{"formula": "scheelite-type CaMoO₄", "case": "-0.5% isotropic strain within the (110) plane", "xc": "HSE06", "lattice parameter c [Å]": 11.40, "volumetric mass density [g/cc]": 4.247, "mean NN distance [Å]": 1.876, "shortest O–neighbor distance in the first coordination shell [Å]": 1.761, "longest O bond length in the first coordination shell [Å]": 1.763, "out-of-plane strain ε⊥ for the (110) orientation [%]": 0.407, "measured": "unstrained CaMoO4 (powellite, I41/a): a = 5.225, c = 11.432 Å (synthetic, annealed at 1000 C), density = 4.34 g/cm³ (natural mineral, typical average)"}
{"formula": "MoSi2-type Ti₂Pd", "case": "uniaxial strain ε = -2.25% along [100]", "xc": "r2SCAN", "lattice parameter c [Å]": 10.09, "volumetric mass density [g/cc]": 7.067, "mean NN distance [Å]": 2.729, "shortest Pd–neighbor distance in the first coordination shell [Å]": 2.729, "longest Pd bond length in the first coordination shell [Å]": 2.729, "average transverse strain [%]": 0.855, "measured": "unstrained Ti2Pd (C11b, I4/mmm): a = 3.09, c = 10.04 Å"}
{"formula": "BSi₂As", "sg": "I4̄2d", "case": "+0.5% isotropic strain within the (100) plane", "xc": "HSE06", "lattice parameter c [Å]": 10.08, "volumetric mass density [g/cc]": 3.622, "mean NN distance [Å]": 2.118, "shortest Si–neighbor distance in the first coordination shell [Å]": 2.027, "longest Si bond length in the first coordination shell [Å]": 2.028, "out-of-plane strain ε⊥ for the (100) orientation [%]": -0.312}
{"formula": "Ga2AsSb", "sg": "R-3m", "xc": "PBEsol", "remark": "doubtful", "lattice parameter c [Å]": 20.08}
{"formula": "LaPt4Al3", "sg": "R-3m", "case": "+1.5% biaxial strain in the (11-20) plane", "xc": "r2SCAN", "lattice parameter c [Å]": 27.32, "volumetric mass density [g/cc]": 11.53, "mean NN distance [Å]": 2.622, "shortest Al–neighbor distance in the first coordination shell [Å]": 2.527, "longest Al bond length in the first coordination shell [Å]": 2.752, "out-of-plane strain ε⊥ for the (112̄0) orientation [%]": -1.265}
{"formula": "Sr4SbTe2Cl", "sg": "I4/mmm", "case": "+1.2% biaxial strain in the (100) plane", "xc": "r2SCAN", "lattice parameter c [Å]": 13.53, "volumetric mass density [g/cc]": 4.260, "mean NN distance [Å]": 3.274, "shortest Sr–neighbor distance in the first coordination shell [Å]": 3.245, "longest Sr bond length in the first coordination shell [Å]": 3.521, "out-of-plane strain ε⊥ for the (100) orientation [%]": -0.336}
{"formula": "CsNbCl₆", "sg": "R3̄", "case": "P = 2 GPa", "xc": "HSE06", "lattice parameter c [Å]": 8.731, "volumetric mass density [g/cc]": 3.324, "mean NN distance [Å]": 2.497, "shortest Nb–neighbor distance in the first coordination shell [Å]": 2.346, "longest Nb bond length in the first coordination shell [Å]": 2.346}
{"formula": "TiWVC₃", "sg": "P3m1", "case": "+0.5% isotropic strain within the (101̄0) plane", "xc": "r2SCAN", "lattice parameter c [Å]": 7.464, "volumetric mass density [g/cc]": 8.944, "mean NN distance [Å]": 2.131, "shortest W–neighbor distance in the first coordination shell [Å]": 2.160, "longest W bond length in the first coordination shell [Å]": 2.169, "out-of-plane strain ε⊥ for the (101̄0) orientation [%]": -0.288}
{"formula": "FeRh₃Al₂", "sg": "P4/mmm", "case": "uniaxial strain ε = -3% along [100]", "xc": "r2SCAN", "lattice parameter c [Å]": 9.106, "volumetric mass density [g/cc]": 8.835, "mean NN distance [Å]": 2.563, "shortest Fe–neighbor distance in the first coordination shell [Å]": 2.597, "longest Fe bond length in the first coordination shell [Å]": 2.597, "average transverse strain [%]": 0.938}
{"formula": "InB₄NAs₄", "sg": "R3m", "case": "-2.4% isotropic strain within the (101̄0) plane", "xc": "r2SCAN", "lattice parameter c [Å]": 41.15, "volumetric mass density [g/cc]": 5.742, "mean NN distance [Å]": 1.942, "shortest B–neighbor distance in the first coordination shell [Å]": 1.527, "longest B bond length in the first coordination shell [Å]": 2.083, "out-of-plane strain ε⊥ for the (101̄0) orientation [%]": 0.937}
{"formula": "In₃Al₂N₄As", "sg": "R3m", "case": "-3% isotropic strain within the (101̄0) plane", "xc": "PBEsol", "lattice parameter c [Å]": 42.47, "volumetric mass density [g/cc]": 5.828, "mean NN distance [Å]": 2.021, "shortest In–neighbor distance in the first coordination shell [Å]": 2.110, "longest In bond length in the first coordination shell [Å]": 2.156, "out-of-plane strain ε⊥ for the (101̄0) orientation [%]": 3.069}
{"formula": "Ga₂CS", "sg": "I4̄2d", "case": "-1.2% isotropic strain within the (100) plane", "xc": "r2SCAN", "remark": "doubtful: two programs disagree under PBEsol", "lattice parameter c [Å]": 9.692, "mean NN distance [Å]": 2.076, "shortest C–neighbor distance in the first coordination shell [Å]": 1.967, "longest C bond length in the first coordination shell [Å]": 1.969}
{"formula": "Pb₂In₂O₅", "sg": "P4/mmm", "xc": "HSE06", "remark": "doubtful: two programs disagree under PBEsol", "lattice parameter c [Å]": 8.178}
{"formula": "Cd2Zn4S3Se3", "sg": "P3m1", "case": "+1% biaxial strain in the (10-10) plane", "xc": "HSE06", "lattice parameter c [Å]": 20.22, "volumetric mass density [g/cc]": 4.809, "mean NN distance [Å]": 2.445, "shortest Zn–neighbor distance in the first coordination shell [Å]": 2.361, "longest Zn bond length in the first coordination shell [Å]": 2.480, "out-of-plane strain ε⊥ for the (101̄0) orientation [%]": -0.882}
{"formula": "BaAu2ZnIn", "sg": "F222", "xc": "r2SCAN", "lattice parameter c [Å]": 11.93, "volumetric mass density [g/cc]": 9.574, "mean NN distance [Å]": 2.904, "mean separation ⟨d⟩ between zinc and its 4 closest neighbors [Å]": 2.752}
{"formula": "Ga3In2Bi5", "sg": "I-4m2", "case": "+2.4% biaxial strain in the (100) plane", "xc": "r2SCAN", "lattice parameter c [Å]": 33.40, "volumetric mass density [g/cc]": 6.910, "mean NN distance [Å]": 2.819, "shortest Ga–neighbor distance in the first coordination shell [Å]": 2.784, "longest Ga bond length in the first coordination shell [Å]": 2.821, "out-of-plane strain ε⊥ for the (100) orientation [%]": -1.748}
{"formula": "Li₇TaO₆", "sg": "R3", "case": "-0.75% isotropic strain within the (112̄0) plane", "xc": "r2SCAN", "lattice parameter c [Å]": 14.46, "volumetric mass density [g/cc]": 4.261, "mean NN distance [Å]": 1.908, "shortest O–neighbor distance in the first coordination shell [Å]": 1.845, "longest O bond length in the first coordination shell [Å]": 2.079, "out-of-plane strain ε⊥ for the (112̄0) orientation [%]": 0.597}
{"formula": "TlO₃Cl", "sg": "R3m", "xc": "r2SCAN", "remark": "doubtful", "lattice parameter c [Å]": 8.029, "measured": "a = 6.092, c = 8.098 Å (298 K, X-ray powder diffraction)"}
{"formula": "CuBi₂CrO₆", "sg": "C2/m", "xc": "r2SCAN", "remark": "doubtful: two programs disagree under PBEsol", "lattice parameter c [Å]": 5.189}
{"formula": "GaBNAs", "sg": "P6̄m2", "case": "P = 2 GPa", "xc": "r2SCAN+D3(BJ)", "remark": "doubtful: two programs disagree under rev-vdW-DF2", "lattice parameter c [Å]": 6.548}
{"formula": "tetragonal BiOI", "xc": "r2SCAN+D3(BJ)", "remark": "doubtful: two programs disagree under rev-vdW-DF2", "lattice parameter c [Å]": 9.252, "measured": "a = 3.99, c = 9.14 Å (PbFCl type)"}
{"formula": "Sr₂ScSbO₆", "sg": "I4/m", "case": "+0.8% isotropic strain within the (110) plane", "xc": "r2SCAN", "lattice parameter c [Å]": 8.191, "volumetric mass density [g/cc]": 5.521, "mean NN distance [Å]": 2.123, "shortest Sc–neighbor distance in the first coordination shell [Å]": 2.074, "longest Sc bond length in the first coordination shell [Å]": 2.104, "out-of-plane strain ε⊥ for the (110) orientation [%]": -0.468, "measured": "unstrained Sr2ScSbO6 (tetragonal): density = 5.49 g/cm³"}
{"formula": "Au₃Cu", "sg": "I4/mmm", "case": "-1.2% isotropic strain within the (100) plane", "xc": "r2SCAN", "lattice parameter c [Å]": 7.970, "volumetric mass density [g/cc]": 16.86, "mean NN distance [Å]": 2.796, "shortest Au–neighbor distance in the first coordination shell [Å]": 2.785, "longest Au bond length in the first coordination shell [Å]": 2.877, "out-of-plane strain ε⊥ for the (100) orientation [%]": 2.206}
{"formula": "Ga2S2Te", "sg": "I41md", "xc": "r2SCAN", "remark": "doubtful: two programs disagree under PBEsol", "lattice parameter c [Å]": 10.22, "mean NN distance [Å]": 2.349}
{"formula": "BSe", "sg": "R-3m", "case": "+1% biaxial strain in the (0001) plane", "xc": "r2SCAN+D3(BJ)", "remark": "doubtful: two programs disagree under rev-vdW-DF2", "lattice parameter c [Å]": 21.09, "out-of-plane strain ε⊥ for the (0001) orientation [%]": -0.327}
{"formula": "La₃Zn₂Ga", "sg": "P4/mmm", "case": "-1.5% isotropic strain within the (100) plane", "xc": "r2SCAN", "lattice parameter c [Å]": 11.26, "volumetric mass density [g/cc]": 6.500, "mean NN distance [Å]": 3.232, "shortest La–neighbor distance in the first coordination shell [Å]": 3.221, "longest La bond length in the first coordination shell [Å]": 3.270, "out-of-plane strain ε⊥ for the (100) orientation [%]": 1.750}
{"formula": "LiCuGa2Se4", "sg": "I-4", "case": "+1.5% uniaxial strain along [110]", "xc": "r2SCAN", "lattice parameter c [Å]": 10.95, "volumetric mass density [g/cc]": 4.836, "mean NN distance [Å]": 2.433, "shortest Ga–neighbor distance in the first coordination shell [Å]": 2.418, "longest Ga bond length in the first coordination shell [Å]": 2.436, "average transverse strain [%]": -0.424}
{"formula": "NaDyS₂", "sg": "R3̄m", "case": "+2% isotropic strain within the (112̄0) plane", "xc": "PBEsol", "remark": "doubtful", "lattice parameter c [Å]": 20.12, "out-of-plane strain ε⊥ for the (112̄0) orientation [%]": -0.954, "measured": "unstrained NaDyS2 (α-NaFeO2 type, R-3m): a = 3.978, c = 19.92 Å (X-ray diffraction)"}
{"formula": "Tl₂ZrCl₄I₂", "sg": "C2/m", "xc": "r2SCAN", "remark": "doubtful: two programs disagree under PBEsol", "lattice parameter c [Å]": 7.404}
{"formula": "ordered AlAs₀.₂₅Sb₀.₇₅", "sg": "P4̄m2", "case": "uniaxial strain ε = +1% along [100]", "xc": "r2SCAN", "lattice parameter c [Å]": 12.04, "volumetric mass density [g/cc]": 4.075, "mean NN distance [Å]": 2.610, "shortest Sb–neighbor distance in the first coordination shell [Å]": 2.656, "longest Sb bond length in the first coordination shell [Å]": 2.666, "average transverse strain [%]": -0.247}
{"formula": "beta-Sn", "sg": "I41/amd", "case": "+1.2% biaxial strain in the (100) plane", "xc": "r2SCAN", "lattice parameter c [Å]": 3.233, "volumetric mass density [g/cc]": 7.081, "mean NN distance [Å]": 3.047, "shortest Sn–neighbor distance in the first coordination shell [Å]": 3.047, "longest Sn bond length in the first coordination shell [Å]": 3.233, "out-of-plane strain ε⊥ for the (100) orientation [%]": -1.390, "measured": "unstrained Sn (white, tetragonal, I41/amd): density = 7.31 g/cm³ (298 K); unstrained Sn (β-Sn, I41/amd): a = 5.83, c = 3.182 Å (polycrystal, matrix phase in melt-spun Sn-3.5Ag alloy, X-ray diffraction)"}
{"formula": "CdHgC₄N₄S₄", "sg": "I4̄", "xc": "r2SCAN", "remark": "doubtful: two programs disagree under PBEsol", "lattice parameter c [Å]": 4.242, "measured": "c = 4.218 Å (X-ray diffraction)"}